Formula	Space group	Case	Theory	Result	expt.
cesium strontium bromide (CsSrBr3)	Cm	-	LAK	formation energy -2.4 eV per atom	-
Hf1 O8 Ta2 W1	P-1	-	LAK	calculated band gap 0.0 eV	-
Al1 Ga2 Sb3	P3m1	(11-20)-oriented surface, thickness t = 4.4 Å	HSE06@PBE	calculated band gap 1.7 eV	-
Se1 Te1 Zn2	P3m1	-	GLLB-SC	calculated widest gap near the Fermi level 0.968 eV; calculated gap between filled and empty levels 0.968 eV	ZnSe0.5Te0.5 (alloy, F-43m): band gap = 2.12 eV
Si4Ge3C	P-43m	-	GFN1-xTB (tight binding)	longitudinal speed of sound in a polycrystal 6.648 km/s; transverse speed of sound in a polycrystal 3.560 km/s; elastic Debye temperature 439.9 K	-
delafossite PdCoO2	-	(11-20)-oriented surface, thickness t = 7.0 Å	LDA	work function 5.0 eV	PdCoO2 (R-3m): work function = 7.8 eV (single crystal, (0001) face, scanning tunnelling microscopy)
Al3 Cu2	P-3m1	-	PBE	lattice constant a 4.149 Å; lattice constant c 5.053 Å	a = 4.106, c = 5.094 Å (powder)
Mo2 Ta1	Fmmm	(100)-oriented surface, thickness t = 7.9 Å	PBEsol	work function 4.0 eV	-